Computed values

r²SCAN run on yttrium tantalum oxide (Y3TaO7) in P1, triclinic finished: volume per atom = 13.6 Å³/atom [lab value: Y3TaO7 (C2221): volume = 13.17 Å³/atom (diffraction)]
r²SCAN run on SnP2O7 in P2_1/c, monoclinic finished: volume per atom = 13.6 Å³/atom [lab value: SnP2O7 (Pa-3): volume = 14.04 Å³/atom (diffraction)]
r²SCAN run on Ca4Al in Ibam finished: volume per atom = 37.6 Å³/atom
r²SCAN run on intermetallic Mg4PdPt3 in R-3m, rhombohedral finished: volume per atom = 15.5 Å³/atom